DFT results

At the DFT-LDA level, tetragonal Ga4PAsSb2 (#115) shows an E_f of -0.20 eV per atom.
At the HSE06 hybrid DFT level, orthorhombic hafnium gallium germanide HfGaGe (#74) shows an E_f of -0.12 eV per atom.
According to LDA+SOC, trigonal barium lanthanum selenide BaLa2Se3 (#164) (remark: doubtful: it includes the strain energy of another functional's geometry) has an E_f of -2.03 eV per atom.
At the HSE06 hybrid DFT level, tetragonal lanthanum nickel ruthenium germanide LaNiRuGe2 (#119) shows an E_f of -0.75 eV per atom.
According to DFT-LDA, tetragonal CaRhNiPb2 intermetallic (#119) has an E_f of -0.15 eV per atom.
According to HSE06 hybrid DFT, hexagonal Y3IrNi2Al3 intermetallic (#189) (remark: doubtful: it includes the strain energy of another functional's geometry) has an E_f of -0.75 eV per atom.
At the WC level, Ga3AlAsSb3 (P3m1) (remark: doubtful: it includes the strain energy of another functional's geometry) shows an E_f of -0.15 eV per atom.
At the r2SCAN+SOC level, tetragonal Ga2Al3Bi5 intermetallic (#119) shows an E_f of 0.03 eV per atom.
According to MS2, Si2CGe (I-42d) (remark: doubtful: it includes the strain energy of another functional's geometry) has an E_f of 0.14 eV per atom.
According to WC, NbCuB (P-62m) (remark: doubtful: it includes the strain energy of another functional's geometry) has an E_f of -0.27 eV per atom.
According to HSE06 hybrid DFT, Cu2CdGeS3Te (Cm) (remark: doubtful: it includes the strain energy of another functional's geometry) has an E_f of -0.43 eV per atom.
According to DFT (PBEsol), Sr2HgAs2 (Cmc21) has an E_f of -0.92 eV per atom.
According to r2SCAN meta-GGA, trigonal strontium aluminum zinc silicide SrAlZn2Si2 (#164) has an E_f of -0.15 eV per atom.
At the WC level, orthorhombic zirconium vanadium niobium nitride ZrVNb2N4 (#25) (remark: doubtful: it includes the strain energy of another functional's geometry) shows an E_f of -1.37 eV per atom.
According to HSE06 hybrid DFT, rhombohedral PdCu intermetallic (#166) (remark: doubtful: it includes the strain energy of another functional's geometry) has an E_f of -0.17 eV per atom. As measured, PdCu (Pm-3m) has a formation enthalpy of -25.3 kJ/mol.
According to PBEsol+D3, tetragonal silver copper indium telluride AgCuIn2Te4 (#121) (remark: doubtful: it includes the strain energy of another functional's geometry) has an E_f of -0.19 eV per atom.
According to mBEEF, cubic strontium palladium fluoride SrPdF6 (#225) has an E_f of -2.58 eV per atom.
According to HSE06 hybrid DFT, tetragonal BaSc2Y intermetallic (#123) has an E_f of 0.27 eV per atom.
At the PET-OMat-S+D3(BJ) (machine-learned potential) level, monoclinic Al2IBr (#12) shows an E_f of -0.52 eV per atom.
According to WC, rhombohedral lanthanum copper oxide LaCuO3 (#167) has an E_f of -2.06 eV per atom.
According to DFT-LDA, rhombohedral FeNi2Ag intermetallic (#166) (remark: doubtful: it includes the strain energy of another functional's geometry) has an E_f of 0.21 eV per atom.
According to MACE-MPA-0 (machine-learned potential), BeHg4SSe4 (R3m) has an E_f of -0.23 eV per atom.
According to RPA@r2SCAN, tetragonal NaH2N (#113) has an E_f of -0.35 eV per atom. As measured, NaH2N (Fddd) has a formation enthalpy of -123.8 kJ/mol, or -0.3208 eV/atom (298.15 K).
According to DFT (PBEsol), CaBiO2I (I4mm) has an E_f of -1.95 eV per atom.
According to MS1, monoclinic HfSn2S5Se (#8) (remark: doubtful: it includes the strain energy of another functional's geometry) has an E_f of -0.74 eV per atom.
At the BLYP level, tetragonal CsRbCa2Bi2 intermetallic (#99) shows an E_f of -0.83 eV per atom.
At the HSE06 hybrid DFT level, W3MoAl2C2 (P3m1) (remark: doubtful: it includes the strain energy of another functional's geometry) shows an E_f of -0.03 eV per atom.
At the r2SCAN meta-GGA level, triclinic SnGe7Si4 (#1) shows an E_f of 0.04 eV per atom.
At the SevenNet-l3i5 (machine-learned potential) level, YCo2SiP (I4mm) shows an E_f of -0.96 eV per atom.
At the SevenNet-0 (machine-learned potential) level, tetragonal MgSeO4 (#82) shows an E_f of -1.41 eV per atom. Experiment gives MgSeO4 (phase not stated) a formation enthalpy of -968.04 kJ/mol (298 K).
At the SevenNet-0 (machine-learned potential) level, monoclinic magnesium zirconium titanium oxide Mg2ZrTiO6 (#12) shows an E_f of -2.91 eV per atom.
At the HSE06 hybrid DFT level, monoclinic La6AsPSe4 (#12) shows an E_f of -2.12 eV per atom.